Simulation summary

| Formula | Space group | Case | experimental value | Theory | Remark | Calculated smallest direct gap [eV] |
|---|---|---|---|---|---|---|
| trigonal TiSi3O8 | P3m1, no. 156 | +4.5% biaxial strain parallel to (10-10), zero out-of-plane strain | - | GLLB-SC | - | 6.084 |
| rhombohedral AgScPBr | R3m, no. 160 | in the KScPBr lattice | - | r²SCAN | - | 1.917 |
| trigonal BeHgZn2S4 | P3m1, no. 156 | - | - | GGA-PBE | - | 1.051 |
| trigonal Ga4PAs3 | P3m1, no. 156 | - | Ga4PAs3 (alloy, F-43m): band gap = 1.72 eV (film, photoluminescence) | HSE | - | 1.314 |
| 10H-silicon carbide | P3m1, no. 156 | +1% [0001] uniaxial strain | unstrained SiC (cubic, F-43m): smallest direct gap = 6.0 eV (300 K) | rev-vdW-DF2 | - | 3.196 |
| rhombohedral ScGaN2 | R-3m, no. 166 | +3% uniaxial deformation along [11-20], cell otherwise fixed | - | LDA | - | 2.554 |
| Sn8S2Se3Te3 | Pmm2 | - | - | HSE06@PBE | doubtful: the gap is so narrow that the bands may be crossed or inverted | 0.386 |
| monoclinic HfMoO5 | Pm, no. 6 | +3% equibiaxial strain in (001) | - | HSE06@PBE | - | 2.618 |
| ilmenite-type magnesium metagermanate | - | in the MgTiO3 lattice | unstrained MgGeO3 (Pbca): optical gap = 5.68 eV (polycrystal, 295 K, diffuse reflectance) | HSE | - | 5.727 |
| NaAgO | I4/mmm | started as I4/mmm | - | r²SCAN | - | 1.746 |
| monoclinic Li5HfP3 | C2/c, no. 15 | -1.6% equibiaxial strain in (001) | - | PBE0@PBE | - | 2.627 |
| hexagonal lanthanum oxide | P-3m1, no. 164 | +3% equibiaxial strain in (0001) | La2O3 (C-form, Ia-3): optical gap = 5.6 eV (film, onset of strong absorption, UV absorption edge) | GW (G0W0 from PBE) | - | 5.669 |